DFT results

Formula; Symmetry; Case; Theory; Remark; Result; measured
tetragonal Ti3MoAl2; No. 123; at 6 GPa; HSE; doubtful: the run may have ended in a false, metastable or unconverged electronic or spin state; density of states within about 0.2 eV of the Fermi level 0.336 states/eV per atom; -
paraelectric LiNbO3; No. 167; -; HSE; -; "density 4.669 g/cm³; mean distance to the nearest neighbour 1.968 Å; lattice constant a 5.167 Å; lattice constant c 13.64 Å; mean distance from the Nb site to its 6 nearest neighbours 1.975 Å"; "a = 5.138, c = 13.499 Å (diffraction); LiNbO3 (trigonal 3m, R3c): density 4.64 g/cm³ (single crystal)"
trigonal InSiS3; No. 162; +1% uniaxial strain along [1-100]; rev-vdW-DF2; -; volume 22.1 Å³/atom; -
tetragonal Cs2MnF5; No. 123; -; GGA-PBEsol; not the ground state; formation energy -2.71 eV/atom; -
rhombohedral Y2AsPO6; No. 160; -; r²SCAN; -; mean electron effective mass 1.05 m_e; -
rhombohedral WAl5; No. 155; -; HSEsol; -; density of states within about 0.2 eV of the Fermi level 0.253 states/eV per atom; -
cubic HfAgF6; No. 225; -; LDA; -; density of states within about 0.2 eV of the Fermi level 0.684 states/eV per atom; -
HfSiO4; F-43m; +2.4% uniaxial strain along [110], other dimensions held; SCAN+rVV10; -; calculated smallest direct gap 5.163 eV; -
monoclinic V10NbW; No. 12; C2/m order; r²SCAN; -; volume 13.9 Å³/atom; -
Hf2TiSe6; R-3; on the lattice of Hf2ZrSe6; rMS-RPBEl; -; calculated smallest direct gap 0.923 eV; -
1T-SiTe2; No. 164; -; PET-OMat-S (machine-learned potential); doubtful: it includes the strain energy of another functional's geometry; formation energy 0.05 eV/atom; -
PbSiC2; Pmm2; at 2 GPa; r2SCAN+rVV10; -; density of states within about 0.2 eV of the Fermi level 0.306 states/eV per atom; -
cubic ZrPt7; No. 225; -; EAM (force field); -; volume 16.1 Å³/atom; -
hexagonal Ga2Al3B3As8; No. 187; -; MACE-MPA-0+D3(BJ) (machine-learned potential); -; formation energy 0.41 eV/atom; -
rhombohedral BaCoZnAl; No. 160; +3% biaxial strain in the (11-20) plane; GGA-PBEsol; -; "density of states within about 0.2 eV of the Fermi level 0.801 states/eV per atom; mean Fermi velocity 3.118 10⁵ m/s; energy relative to the unstrained cell 12.46 meV/atom; mean in-plane stress, positive in tension 2.884 GPa"; -
anti-Ruddlesden-Popper Sr4Sb2O; -; -; GGA-PBEsol; -; "density 4.855 g/cm³; mean distance to the nearest neighbour 2.828 Å; lattice constant a 4.937 Å; lattice constant c 17.12 Å; mean distance from the Sr site to its first shell of neighbours 2.605 Å"; -
rhombohedral In5Al3P4Sb4; No. 160; +1.6% biaxial strain in the (0001) plane; r²SCAN; -; strain normal to the (0001) plane -0.855 %; -
Ru4CoIr7; C2; -; MACE-MPA-0 (machine-learned potential); -; formation energy 0.00 eV/atom; -
triclinic Hg2Zn3Se2STe2; No. 1; P1 order with 59% unlike pairs; SevenNet-l3i5 (machine-learned potential); -; bulk modulus 46 GPa; -
rhombohedral Hf2VS6; No. 148; -; rev-vdW-DF2; doubtful; density of states within about 0.2 eV of the Fermi level 0.501 states/eV per atom; -
monoclinic YTaO4; No. 13; on the lattice of TiTaO4; HSE; -; calculated band gap 5.53 eV; unstrained YTaO4 (P2/c): band gap 5.1 eV (powder, absorption edge and luminescence excitation)
HfFe4Zr; F-43m; -2% uniaxial strain along [001]; r2SCAN+rVV10; -; volume 14.4 Å³/atom; -
rhombohedral CaS2C2O6F6; No. 148; -; SevenNet-0+D3(BJ) (machine-learned potential); -; volume 15.4 Å³/atom; -
hexagonal Hf3Zr3FeSb2; No. 189; -; PET-OMat-S (machine-learned potential); -; "elastic constant C44 72.10 GPa; Poisson's ratio (Hill average) 0.283; longitudinal speed of sound in a polycrystal 4.402 km/s; transverse speed of sound in a polycrystal 2.423 km/s; elastic Debye temperature 291.2 K"; -
MnS; P42/mnm; -; LDA; not the ground state; "density of states within about 0.2 eV of the Fermi level 0.752 states/eV per atom; spin polarisation near the Fermi level -35.82 %; largest spin moment on one atom 4.016 μB"; MnS (α, Fm-3m): ordered moment 5 μB (for Mn, 4.2 K)
monoclinic Ag5Al3; No. 12; -; HISS; -; volume 16.7 Å³/atom; -
tetragonal UNi2P2; No. 129; -; MACE-MPA-0 (machine-learned potential); -; "shear modulus (Hill average) 56.36 GPa; Young's modulus (Hill average) 149.9 GPa; elastic constant C11 208.1 GPa; elastic constant C12 109.4 GPa; elastic constant C13 119.2 GPa; elastic constant C33 214.5 GPa"; -
orthorhombic CoC4N2H4Cl2; No. 65; -; rVV10; -; net magnetic moment 0.08 μB/atom; -
rhombohedral ScGeSbSe4; No. 160; +1.6% biaxial strain in the (0001) plane; LDA; -; calculated band gap 0.00 eV; -
cubic Zr4Mo7Ge6; No. 229; -; MACE-MPA-0 (machine-learned potential); -; "elastic constant C11 111.4 GPa; elastic constant C12 193.8 GPa; elastic constant C44 42.29 GPa"; -
C3H9ClSi; P21/m; -; BLYP+D3; -; mean electron effective mass 0.57 m_e; -
cubic S; No. 221; -; vdW-DF3-opt1; -; volume 16.9 Å³/atom; S (Fddd): volume 25.76 Å³/atom (298 K, diffraction)